Simulation summary

* cubic Tc2NbHf [#225]: DFT-r2SCAN cell volume per atom 16.5 Å³/atom
* tetragonal Co2Fe2La [#139]: DFT-PBE cell volume per atom 16.1 Å³/atom
* orthorhombic FeMnKSe2 [#31]: DFT-r2SCAN cell volume per atom 22.7 Å³/atom
* rhombohedral LaCsSe2 [#166]: DFT-HSE06 cell volume per atom 36.4 Å³/atom
* monoclinic Ta2Te3 [#12]: rev-vdW-DF2 cell volume per atom 26.2 Å³/atom; vs experimental value: volume 25.83 Å³/atom (diffraction)
* orthorhombic CaBaGe [#62]: r2SCAN+rVV10 cell volume per atom 32.8 Å³/atom
* tetragonal MgScSi [#129]: DFT-r2SCAN cell volume per atom 19.2 Å³/atom
* tetragonal Lu2GeO [#129]: DFT-HSE06 cell volume per atom 19.0 Å³/atom
* CLYC (YLiCs2Cl6): r2SCAN+rVV10 cell volume per atom 28.0 Å³/atom; vs experimental value: volume 28.82 Å³/atom (diffraction)
* Li6Mn4Sb5 [I-4]: DFT-PBE cell volume per atom 22.0 Å³/atom
* orthorhombic Ga3Pt4Ni [#55]: DFT-PBE cell volume per atom 14.7 Å³/atom
* LiCaP [Pnma]: r2SCANh cell volume per atom 23.3 Å³/atom
* hexagonal Fe3TaB2 [#191], NSP calculation: DFT-PBE cell volume per atom 10.0 Å³/atom
* Sm5CuBi3 [P63/mcm]: DFT-r2SCAN cell volume per atom 28.2 Å³/atom
* tetragonal CrCs4P2Cl [#87]: r2SCAN+rVV10 cell volume per atom 33.5 Å³/atom
* CsCl-type ZnRh: DFT-PBE cell volume per atom 13.8 Å³/atom
* cubic Cu3CsSe3 [#223]: DFT-PBEsol cell volume per atom 22.0 Å³/atom
* TcO(SeO3)·H2O [P21]: DFT-r2SCAN cell volume per atom 11.6 Å³/atom
* 3R-RhCuO2: DFT-r2SCAN cell volume per atom 11.7 Å³/atom; vs experimental value: volume 11.71 Å³/atom (diffraction)
* orthorhombic Ni2Co2MgY [#44]: DFT-r2SCAN cell volume per atom 14.3 Å³/atom
* tetragonal FeMo2B2 [#127]: DFT-r2SCAN cell volume per atom 10.5 Å³/atom; vs experimental value: volume 10.60 Å³/atom (diffraction)
* ThTi2Si2C [Pmmn]: DFT-r2SCAN cell volume per atom 17.5 Å³/atom
* triclinic S2O3Cl3 [#1]: r2SCAN+D4 cell volume per atom 22.3 Å³/atom
* cubic H2SiO2 [#212]: DFT-r2SCAN cell volume per atom 10.2 Å³/atom